{"formula": "Sc2NiAs", "sg": "Pmmn, no. 59", "xc": "r²SCAN", "heat of formation [eV atom⁻¹]": -0.96}
{"formula": "Ba2Mo2O3(O2)F8", "sg": "P1, no. 1", "xc": "r²SCAN", "heat of formation [eV atom⁻¹]": -2.90}
{"formula": "SrCu2O4", "sg": "P4/mnc, no. 128", "xc": "HSE", "heat of formation [eV atom⁻¹]": -1.16}
{"formula": "BaCdSe2", "sg": "Pnma, no. 62", "xc": "r²SCAN+rVV10", "heat of formation [eV atom⁻¹]": -1.56}
{"formula": "Zn2InGaO5", "sg": "R3m, no. 160", "xc": "r²SCANh", "heat of formation [eV atom⁻¹]": -1.83}
{"formula": "Y2HfSnW2O12", "sg": "Pc", "xc": "r²SCAN", "heat of formation [eV atom⁻¹]": -2.90}
{"formula": "Zn4PS2Br", "sg": "I-42m", "xc": "HSE", "heat of formation [eV atom⁻¹]": -0.76}
{"formula": "Hf5AgSn3", "sg": "P6_3/mcm, no. 193", "xc": "r²SCAN", "heat of formation [eV atom⁻¹]": -0.36}
{"formula": "Pb2UO5", "sg": "P2_1/c, no. 14", "xc": "HSE06+D3", "heat of formation [eV atom⁻¹]": -2.16}
{"formula": "NaTaOCl4", "sg": "C2, no. 5", "xc": "r²SCAN+rVV10", "heat of formation [eV atom⁻¹]": -2.09}
{"formula": "Cu3Be5Fe2O5", "sg": "P3m1", "xc": "r²SCAN", "heat of formation [eV atom⁻¹]": -1.80}
{"formula": "Ba3TiO5", "sg": "P4/ncc, no. 130", "xc": "r²SCAN", "heat of formation [eV atom⁻¹]": -3.18}
{"formula": "Ag2UO4", "sg": "Cmce, no. 64", "xc": "r²SCAN", "heat of formation [eV atom⁻¹]": -1.93}
{"formula": "YTaO4", "sg": "I41/amd", "xc": "r²SCAN", "heat of formation [eV atom⁻¹]": -3.42, "measured": "YTaO4 (M' monoclinic, P2/c): formation enthalpy -2067 kJ/mol (powder, 298 K, oxide melt solution calorimetry with literature oxide enthalpies)"}
{"formula": "ordered In0.25Al0.75Sb", "sg": "P-4m2, no. 115", "xc": "r²SCAN+rVV10", "heat of formation [eV atom⁻¹]": -0.22}
{"formula": "Ti7B12Sb2", "sg": "P-6m2, no. 187", "xc": "r²SCAN", "heat of formation [eV atom⁻¹]": -0.97}
{"formula": "Cs4NaGeWO3F9", "sg": "R3m", "xc": "r²SCAN", "heat of formation [eV atom⁻¹]": -2.86}
{"formula": "Fe4ZnGa", "sg": "C2/m, no. 12", "xc": "r²SCAN", "heat of formation [eV atom⁻¹]": -0.06}
{"formula": "TiIr4Zn3", "sg": "Im-3m, no. 229", "xc": "r²SCAN", "heat of formation [eV atom⁻¹]": -0.48}
{"formula": "NaSb2F9", "sg": "P3c1, no. 158", "xc": "r²SCAN+rVV10", "heat of formation [eV atom⁻¹]": -2.64}
{"formula": "Zn3Ge7P6", "sg": "I-43m", "xc": "r²SCAN", "heat of formation [eV atom⁻¹]": -0.21}
{"formula": "KMg2RhSb3O11(OH)", "sg": "P-1", "xc": "r²SCAN", "heat of formation [eV atom⁻¹]": -1.81}
{"formula": "La7Ti8Sb8O45(BO3)", "sg": "P3, no. 143", "xc": "HSE", "heat of formation [eV atom⁻¹]": -2.61}
{"formula": "In8Ga3N11", "sg": "Cmc2_1, no. 36", "xc": "r²SCAN", "heat of formation [eV atom⁻¹]": -0.23}